First-principles data

PET-MAD-S 1.6+D3(BJ) (machine-learned potential) run on C₁₂H₁₆Cl₄N₂O₆Pt (space group P-1, triclinic), under 4 GPa (remark: without LO-TO splitting) finished: top zone-centre optical mode = 3682 cm⁻¹
PET-OMat-S (machine-learned potential) run on FeZnZr2O6 (space group R3) (remark: without LO-TO splitting) finished: top zone-centre optical mode = 627 cm⁻¹
PBEsol+U run on Sr2UMgO6 (space group Fm-3m) (remark: without LO-TO splitting) finished: top zone-centre optical mode = 803 cm⁻¹
MACE-MPA-0 (machine-learned potential) run on AlNiMnNb (space group F-43m, cubic) (remark: without LO-TO splitting) finished: top zone-centre optical mode = 284 cm⁻¹
PET-OMat-S (machine-learned potential) run on Co₆Mn₅Ge (space group Immm, orthorhombic) (remark: without LO-TO splitting) finished: top zone-centre optical mode = 287 cm⁻¹
GGA-PBEsol run on K2InH5 (space group P4/mmm) (remark: without LO-TO splitting) finished: top zone-centre optical mode = 1437 cm⁻¹
PET-OMat-S+D3(BJ) (machine-learned potential) run on Rb2LaSbTe3S (space group Pm) (remark: without LO-TO splitting) finished: top zone-centre optical mode = 218 cm⁻¹
rev-vdW-DF2 run on CO2 (space group P42/mnm), at 4 GPa (remark: without LO-TO splitting) finished: top zone-centre optical mode = 2341 cm⁻¹; vs experiment: CO2 (alpha-CO2 (cubic), Pa-3): highest zone-centre phonon 2344 cm⁻¹ (film, 65 K, infrared transmission spectroscopy)
PET-OMat-S (machine-learned potential) run on NaCaTlGe (space group F-43m) (remark: without LO-TO splitting) finished: top zone-centre optical mode = 166 cm⁻¹
MACE-MPA-0 (machine-learned potential) run on AlIrBa₂ (space group R3m, rhombohedral) (remark: without LO-TO splitting) finished: top zone-centre optical mode = 284 cm⁻¹
r²SCAN run on Pb₇Lu₃ (space group Cmmm, orthorhombic) (remark: without LO-TO splitting) finished: top zone-centre optical mode = 111 cm⁻¹
PET-OMAD-S (machine-learned potential) run on ZnPb4S4Se (space group R3m) (remark: without LO-TO splitting) finished: top zone-centre optical mode = 253 cm⁻¹
GGA-PBEsol run on GaInAu₂S₄ (space group I-42m, tetragonal) (remark: without LO-TO splitting) finished: top zone-centre optical mode = 337 cm⁻¹
GGA-PBEsol run on CoRbO₆I (space group P312, trigonal) (remark: without LO-TO splitting) finished: top zone-centre optical mode = 679 cm⁻¹
GGA-PBEsol run on Ni₄Zr₃ (space group I4/mmm, tetragonal) (remark: without LO-TO splitting) finished: top zone-centre optical mode = 215 cm⁻¹
PET-OMat-S (machine-learned potential) run on Zn7HgSe7Te (space group P3m1) (remark: without LO-TO splitting) finished: top zone-centre optical mode = 223 cm⁻¹
EAM (force field) run on Cu₂Pt₃ (space group R-3m, rhombohedral) (remark: without LO-TO splitting) finished: top zone-centre optical mode = 248 cm⁻¹
GGA-PBEsol run on TaYN₂O (space group Ima2, orthorhombic) (remark: without LO-TO splitting) finished: top zone-centre optical mode = 913 cm⁻¹
PET-OMat-S (machine-learned potential) run on Mn₈CrVHf₆ (space group I4/mmm, tetragonal) (remark: without LO-TO splitting) finished: top zone-centre optical mode = 262 cm⁻¹
GGA-PBEsol run on In2WBr6 (space group Fm-3m) (remark: without LO-TO splitting) finished: top zone-centre optical mode = 226 cm⁻¹
MACE-MPA-0 (machine-learned potential) run on MnZr₂ (space group I4/mmm, tetragonal) (remark: without LO-TO splitting) finished: top zone-centre optical mode = 169 cm⁻¹
MACE-MPA-0 (machine-learned potential) run on Pd₈W (space group I4/mmm, tetragonal) (remark: without LO-TO splitting) finished: top zone-centre optical mode = 199 cm⁻¹
HSEsol run on HfTa (space group Pm-3m), -2.25% biaxial strain in the (001) plane, other dimensions held (remark: without LO-TO splitting) finished: top zone-centre optical mode = 150 cm⁻¹
rVV10 run on C₆H₆BrN (space group P2₁/m, monoclinic), under 1.5 GPa (remark: without LO-TO splitting) finished: top zone-centre optical mode = 3140 cm⁻¹